| crystal | space group | case | experiment | theory | theoretical Eg [eV] |
|---|---|---|---|---|---|
| antifluorite Rb2S | Fm-3m, cubic | biaxial ε∥ = +1.2%, (110) plane | - | rSCAN | 2.3 |
| CaMg2N2 | P-3m1, trigonal | - | band gap = 3.2 eV (trigonal P-3m1, powder, 300 K, diffuse reflectance) | DFT-PBEsol | 2.1 |
| wurtzite BP | - | at a pressure of 16 GPa | BP (F-43m) at ambient pressure: band gap = 2.0 eV (300 K) | B3LYP | 2.2 |
| B1 CsI | - | - | CsI (Pm-3m): band gap = 6.2 eV | DFT (LDA) | 3.9 |